oxammite ((NH4)2C2O4·H2O): calculated and measured properties

Volume: calculated: rVV10 8.087 Å³/atom; r2SCAN+rVV10 7.81 Å³/atom; r2SCAN+D3(BJ) 7.861 Å³/atom; PET-MAD-S 1.6+D3(BJ) (machine-learned potential) 7.837 Å³/atom; SevenNet-0+D3(BJ) (machine-learned potential) 8.07 Å³/atom; r²SCAN 8.05 Å³/atom; HSE06+D3(BJ) 8.011 Å³/atom; HSE06+D3 7.889 Å³/atom | lab: 8.30 Å³/atom (diffraction); 8.26 Å³/atom (diffraction)